Crystal, Space group, Case, Method, Remark, Result, expt.
L12 Mn3Ge, -, "+2% biaxial strain parallel to (001), zero out-of-plane strain", HSEsol, -, density of states N(E) averaged over approximately EF ± 0.2 eV 0.583 states/eV per atom; spin polarisation in the vicinity of the Fermi level -54.77 %; maximum local spin moment 4.317 Bohr magnetons, "unstrained Mn3Ge (Pm-3m): ordered moment = 0.87 μB (powder, for Mn, saturation magnetisation per Mn)"
MgScZr2N, P4/mmm, -, DFT-PBEsol, -, ΔEf -0.84 eV per atom, -
NbMo5Ir2, P-4m2, -, MS2, doubtful: it includes the strain energy of another functional's geometry, ΔEf -0.14 eV per atom, -
SrMg2PtZn, I4mm, -, DFT-PBEsol, -, ΔEf -0.46 eV per atom, -
CaLaZn4, F-43m, -, DFT-r2SCAN, -, density of states N(E) averaged over approximately EF ± 0.2 eV 0.485 states/eV per atom; directionally averaged bare plasma frequency 4.268 eV; directionally averaged resistivity–mean free path product 16.06 10⁻¹⁶ Ω m², -
RbLuTe2, P63/mmc, -, DFT-PBEsol, -, ε(0) 13.2, -
SnBr4, P-43m, at the lattice parameters of SnCl4, HSE06+BSE, -, Eb (lowest direct exciton) 0.816 eV; photon energy of the first optically allowed exciton resonance 2.358 eV, -
Ni5Al, Cmmm, -1.5% uniaxial strain along [001], EAM (force field), without LO-TO splitting, maximum zone-center phonon frequency (no LO-TO splitting) 361 1/cm, -
TaRh4Al5, P4/mmm, at the lattice parameters of TaNi4Al5, r2SCAN+rVV10, -, density of states N(E) averaged over approximately EF ± 0.2 eV 0.265 states/eV per atom, -
In7P2As3Sb2, R3m, "-2.25% [1-100] uniaxial strain, lateral dimensions fixed", PET-OMat-S (machine-learned potential), -, minimum optical phonon frequency ω_min at the Γ point (imaginary modes negative) 21.11 1/cm, -
ordered Rb0.5Li0.5Cl, P4/nmm, uniaxial [001] strain of +0.8%, DFT-r2SCAN, -, ε(0) 6.9, -
Ge2BiSbTe5, Cm, -, vdW-DF2, doubtful, electron effective mass m* 0.27 mₑ, -
BiHAt2, P63/mmc, -, rev-vdW-DF2, doubtful: the gap is so narrow that the bands may be crossed or inverted, calculated electronic band gap 0.10 eV, -
Co2RhAl3, P4/mmm, -, DFT (LDA), -, density of states N(E) averaged over approximately EF ± 0.2 eV 0.459 states/eV per atom; maximum local spin moment 0.000 Bohr magnetons, -
ordered Hf0.5Ti0.5Te2, I-4m2, -, DFT-r2SCAN, -, ρ 6.656 g/cc; mean NN distance 2.792 angstrom; cell length a 5.641 angstrom; cell parameter along the c axis 11.55 angstrom; mean first-shell distance at the Te site 2.812 angstrom, -
CaSnO3, Cmcm, +2% uniaxial strain along [100], DFT-r2SCAN, -, d_max from Sn to its first coordination shell 2.120 angstrom; average transverse strain -0.311 %, -